At the rev-vdW-DF2 level, CuSiO3 (space group Pmma) (remark: not the ground state) shows a mean atomic volume of 12 Å³/atom. In experiments on CuSiO3 (R-3), the volume is 15.50 Å³/atom (diffraction).

According to PET-OMat-S (machine-learned potential), CuSn2Bi (space group P21/m) (remark: doubtful) has a mean atomic volume of 24 Å³/atom.

According to DFT (r2SCAN), Ac2SeTeBr2 (space group P-3m1) has a mean atomic volume of 32 Å³/atom.

According to PET-OMat-S (machine-learned potential), Zr4SiN5 (space group R-3m) has a mean atomic volume of 11 Å³/atom.

According to PET-OMAD-S+D3(BJ) (machine-learned potential), BiI2 (space group C2/m) has a mean atomic volume of 36 Å³/atom.

At the EAM (force field) level, Ag5Cu3 (space group P2/m) shows a mean atomic volume of 15 Å³/atom.

According to r2SCAN+SOC, MoAs (space group Cmcm) has a mean atomic volume of 16 Å³/atom.

According to hybrid DFT (HSE06), AgAlIBr3 (space group P1) has a mean atomic volume of 38 Å³/atom.

At the SevenNet-0 (machine-learned potential) level, Cs2RbNbOF5 (space group I4mm) shows a mean atomic volume of 22 Å³/atom.

At the DFT-PBEsol level, LiZn2GaS4 (space group I-42m) (-2.4% biaxial strain in the (100) plane) shows a mean atomic volume of 19 Å³/atom.

According to DFT (r2SCAN), NiRhCu3 (space group Imm2) has a mean atomic volume of 12 Å³/atom.

According to DFT-PBEsol, TaTiPtAl3 (space group P-3m1) (P-3m1 atomic arrangement with 62% mixed pairs) has a mean atomic volume of 15 Å³/atom.

At the HISS+SOC level, Rb2TiWN4 (space group I-4) (-1% biaxial strain in the (001) plane) shows a mean atomic volume of 18 Å³/atom.

According to PET-OMat-S (machine-learned potential), Mg3Pt2Sn2 (space group R-3m) has a mean atomic volume of 20 Å³/atom.

At the DFT-PBEsol level, LiHf2Cl6 (space group P-31m) (at 0.5 GPa) shows a mean atomic volume of 21 Å³/atom.

At the DFT (r2SCAN) level, PtTl2F6 (space group P-3m1) (+1.5% axial strain in the [1-100] direction) shows a mean atomic volume of 16 Å³/atom.

According to r2SCAN+D3(BJ), C2H8N2 (space group P21/c) (at 1 GPa) has a mean atomic volume of 6 Å³/atom. When C2H8N2 (P21/c) at ambient pressure is measured, the volume is 7.48 Å³/atom (296 K, diffraction).

According to DFT-PBEsol, YMgAl4 (space group F-43m) has a mean atomic volume of 19 Å³/atom.

At the HSE12 level, TiTaNiSi5 (space group P4/mmm) shows a mean atomic volume of 13 Å³/atom.

At the GFN1-xTB (tight binding) level, Bi3Se4 (space group R-3m) (remark: doubtful: it relaxed to a cell whose proportions differ from the given one's by over 8%) shows a mean atomic volume of 26 Å³/atom. When it is measured, the volume is 29.67 Å³/atom (diffraction).

At the optPBE-vdW level, FeCdGa5 (space group Ama2) shows a mean atomic volume of 17 Å³/atom.

At the PET-OMat-S (machine-learned potential) level, Re3Si2Te6 (space group P-31c) shows a mean atomic volume of 24 Å³/atom.

According to PET-OMat-S (machine-learned potential), Ti2Ni4InGa (space group P4/mmm) has a mean atomic volume of 14 Å³/atom.

According to DFT (r2SCAN), Ba6HfTi3O14 (space group Amm2) has a mean atomic volume of 15 Å³/atom.

According to DFT (LDA), Sc6GeTe4S (space group C2/m) has a mean atomic volume of 22 Å³/atom.

According to MACE-MPA-0 (machine-learned potential), Pd3Pt2Ni3 (space group R3m) has a mean atomic volume of 14 Å³/atom.

At the DFT (r2SCAN) level, Ti4Ru5Al (space group P4/mmm) (+1.2% axial strain in the [100] direction) shows a mean atomic volume of 14 Å³/atom.

According to PET-OMat-S (machine-learned potential), HfFe6Ge6 (space group P6/mmm) has a mean atomic volume of 14 Å³/atom. Experiment gives HfFe6Ge6 (P6/mmm) a volume of 13.48 Å³/atom (diffraction).

At the DFT-PBEsol level, TaNiPt (space group C2/m) (+1% (001) biaxial strain) shows a mean atomic volume of 15 Å³/atom.

According to HSE06+D3, C10H6O2 (space group P-1) has a mean atomic volume of 10 Å³/atom.

At the hybrid DFT (HSE06) level, ScSb (space group Pm-3m) shows a mean atomic volume of 24 Å³/atom. When ScSb (Fm-3m) is measured, the volume is 25.05 Å³/atom (diffraction).

At the DFT-PBEsol level, Pb4GaTaO8 (space group Cmmm) (6 GPa) shows a mean atomic volume of 14 Å³/atom.